Computed values

Crystal, Space group, Case, Theory, Computed direct band gap [eV], expt.
orthorhombic Ga2InP3, "Imm2, no. 44", -, mBJ, 2.247, -
monoclinic PtSn2S4Se2, "C2/m, no. 12", "(100) in-plane biaxial strain of +1%, no out-of-plane cell relaxation", GW (G0W0 from HSE06), 2.184, -
tetragonal CuBS2, "I-42d, no. 122", -, vdW-DF, 2.039, "band gap = 3.61 eV (powder, UV-Vis diffuse reflectance)"
monoclinic GaB3Sb2As2, "Cm, no. 8", "ε = +2% along [010], all other strain components zero", LC-ωPBE, 5.564, -